Computed values

With SCAN+rVV10, we obtain for PdS₂Br₆ (P1̄) (lattice parameters set to PdSe₂Br₆ values) an electron effective mass of 1.65 m_e. With r²SCAN, we obtain for WPtNi₂Al₄ (R3m) (+1.5% strain applied along the [112̄0] axis) a volume of 13 Å³/atom. Calculations on RbSr2BiO5 (Immm) with evGW0@r2SCAN yield a computed band gap of 3.5 eV. With AM05, we obtain for Pt₂P (P4/mmm) (remark: doubtful: it includes the strain energy of another functional's geometry) a formation energy of -0.2 eV/atom. Calculations on HfZrIr₂Co₂Pb₂ (P4̄m2) with r²SCAN (remark: doubtful: it relaxed to a cell whose proportions differ from the given one's by over 8%) yield a volume of 17 Å³/atom. With GGA-PBEsol, we obtain for Nb₇Si (I4/mmm) a reflectance at 589 nm of 62.00 %, a refractive index at 589 nm of 2.699, an extinction coefficient at 589 nm of 3.838, a refractive index at 193 nm of 1.028 and an extinction coefficient at 193 nm of 2.754. With HSE06, we obtain for BeCdPb₂As₄ (I4̄) a computed band gap of 0.0 eV. Calculations on Ti₄N₂O₅ (I4cm) (lattice parameters set to Zr₄N₂O₅ values) with r²SCAN (remark: without LO-TO splitting) yield a highest zone-center phonon of 757 cm-1. Calculations on C₂CuN₂Se₂ (C2/m) with r²SCAN (remark: doubtful: it includes the strain energy of another functional's geometry) yield a formation energy of 0.4 eV/atom. With GGA-PBEsol, we obtain for Nb₈Fe (I4/mmm) a volume of 17 Å³/atom. Calculations on TiAg5 (Cmmm) (on the lattice of MnAg5) with GGA-PBEsol yield a magnetic moment of 0.2 μB/atom. With GGA-PBEsol, we obtain for Y₂SbTe (R3̄m) a density of states within about 0.4 eV of the Fermi level of 0.392 states/eV per atom. Calculations on oxammite (C₂H₁₀N₂O₅) ((100) biaxial strain, ε = +2.4%) with HSE06+D3 yield a computed band gap of 5.1 eV. With HSE06, we obtain for PbSbF₅ (Cc) a computed smallest direct gap of 5.847 eV. Calculations on In₂Ga₄Te₅Se (Cm) ((010) biaxial strain, ε = +3%) with rev-vdW-DF2 yield a volume of 33 Å³/atom. With GGA-PBEsol, we obtain for vanadium tetraphosphide (C2/c) a density of states within about 0.2 eV of the Fermi level of 0.447 states/eV per atom. Calculations on magnesium gallium oxide (Cmce) with r²SCAN yield a volume of 11 Å³/atom. With rVV10, we obtain for α-molybdenum(IV) telluride a volume of 27 Å³/atom. As measured, MoTe2 (P63/mmc) has a volume of 24.96 Å³/atom (diffraction). Calculations on SbVO4 (I41/a) with GGA-PBEsol yield an onset of strong absorption (10 per μm) of 1.300 eV, a reflectance at 589 nm of 29.09 %, a refractive index at 589 nm of 3.091, a refractive index at 193 nm of 2.155 and an extinction coefficient at 193 nm of 2.116. Calculations on C₄H₂₀Cl₆Ir₂O₆ (P1̄) ((001) biaxial strain, ε = +0.8%) with rVV10 (remark: doubtful) yield a hole mass (harmonic mean over directions) of 8.285 m_e. With r²SCAN, we obtain for Mn₂Ga₂Si (P3̄m1) a magnetic moment of 1.0 μB/atom. With GGA-PBEsol, we obtain for TaNbMo₂ (Pmmm) ((010) biaxial strain, ε = -3%) a volume of 16 Å³/atom. With PET-MAD-S 1.6 (machine-learned potential), we obtain for CuTlSeS (P4̄) a formation energy of -0.3 eV/atom. Calculations on C₅H₅NO₃ (Pnma) (external pressure of 2 GPa) with SevenNet-0+D3(BJ) (machine-learned potential) yield a lowest optical phonon at the zone centre (negative if imaginary) of -73.91 cm⁻¹.